DFT results

1. W, (111)-oriented surface, thickness t = 10.9 Å: r2SCAN+rVV10 (remark: doubtful: it includes the strain energy of another functional's geometry) surface energy per unit area 4.13 J/m^2; vs lab value: W (bcc, Im-3m): mean surface energy = 2.8 J/m²
2. L10 NiFe, (101)-oriented surface, thickness t = 4.1 Å: r²SCAN density of states within about 0.2 eV of the Fermi energy 0.903 states/eV per atom, degree of spin polarisation around E_F -68.46 %, largest local spin magnetic moment μ_spin 3.165 μ_B
3. monoclinic GeSiN2O (No. 9): HSE06@PBE calculated band gap 5.50 eV
4. orthorhombic Ag5AuInSn (No. 24): r2SCAN+D3(BJ) (remark: doubtful: it includes the strain energy of another functional's geometry) mixing enthalpy with respect to P4/mmm Ag6InSn and P4/mmm Au6InSn -20.06 meV/atom
5. monoclinic SnGe2N4 (No. 11): HSE06@PBE calculated widest gap in the density of states around E_F 2.529 eV, calculated occupied-unoccupied gap 2.529 eV
6. orthorhombic ordered Sn0.25Si0.25Ge0.5 (No. 31), (100)-oriented surface, film thickness: 8.2 Å, termination: H: GGA-PBE (remark: doubtful: it includes the strain energy of another functional's geometry) surface formation energy with respect to the bulk and H2 molecules 0.281 J/m^2
7. BaPd2As2 (P2/m), neutral Ba interstitial, 30-atom cell: GGA-PBE density of states within about 0.4 eV of the Fermi energy 0.404 states/eV per atom
8. o-HfO2 (No. 29), (100)-oriented surface, thickness t = 7.8 Å: HSE06@PBE E_vac − E_VBM 8.45 eV
9. trigonal Ga2BAs3 (No. 156), (11-20)-oriented surface, thickness t = 3.9 Å: GGA-PBEsol calculated band gap 1.59 eV
10. cubic RbNa3Mg4F12 (No. 229): vdW-DF-cx CBM effective mass 0.53 m_0
11. corundum-type In2O3 (R-3c), (0001) surface, 4.8 Å film: HSE calculated band gap 2.64 eV; vs lab value: bulk In2O3 (corundum type, R-3c): band gap = 3.0 eV (approximate)
12. CoFe, (110) surface slab, roughly 8 angstroms thick: rev-vdW-DF2 magnetization M 2.23 μ_B/atom
13. AlTaO4 (Pbcn), (010) surface, 16.9 Å film: AM05 E_vac − E_VBM 6.90 eV
14. MgHfSi2O7 (C2), B substituting for Si, 1 in 6: r²SCAN calculated widest gap in the density of states around E_F 4.486 eV, calculated occupied-unoccupied gap 0.686 eV
15. BeSiP2, (11-20) surface slab, slab thickness of about 11 Å, indexed in the ordered cell, P atoms nearest the surface replaced with Sb: optB88-vdW E_vac − E_CBM 4.85 eV
16. hexagonal TaNb2N3 (No. 187), Se_N center (next to 6 Nb), 1-in-12 replacement: GGA-PBE density of states within about 0.4 eV of the Fermi energy 0.122 states/eV per atom
17. GeSiO4 (C2221), (110) surface, 15.2 Å film: HSE06@PBE calculated smallest valence-to-conduction band gap at the same k-point 5.866 eV
18. rhombohedral SrTiO3 (No. 160): GGA-PBE cell parameter a 5.581 Å, c 6.859 Å, ρ_calc 4.940 g cm⁻³, mean nearest-neighbour distance 2.059 Å, average distance between Sr and its 12 nearest neighbours 2.796 Å; vs lab value: SrTiO3 (Pm-3m): density = 5.12 g/cm³ (293 K)
19. alpha-PbO2-type GeO2 (No. 60), (001)-oriented surface, thickness t = 4.8 Å: GGA-PBEsol E_vac − E_VBM 7.72 eV
20. orthorhombic Hf3CoRu2B3 (No. 38): GGA-PBEsol V/N 12.3 A^3/atom
21. hexagonal Ge5C (No. 189): GFN1-xTB (tight binding) density of states within about 0.4 eV of the Fermi energy 0.066 states/eV per atom
22. YPtSb (F-43m), (110) surface, 4.6 Å film: r2SCAN+rVV10 calculated band gap 0.18 eV; vs lab value: bulk YPtSb (F-43m): band gap = 0.16 eV (high-temperature resistivity)
23. cubic perovskite KMnF3 (Pm-3m), Fe substituting for Mn, 1 in 8: GGA-PBEsol cell parameter a 4.172 Å, mean dopant–neighbour distance over the 6 closest atoms 2.065 Å, ΔV_atom/V_atom -0.749 %
24. Ti2S3Se (P3m1), neutral S vacancy (site 3 of 3), 24-atom cell, from the pure elements: PBE+D3(BJ) ΔE_f 3.07 eV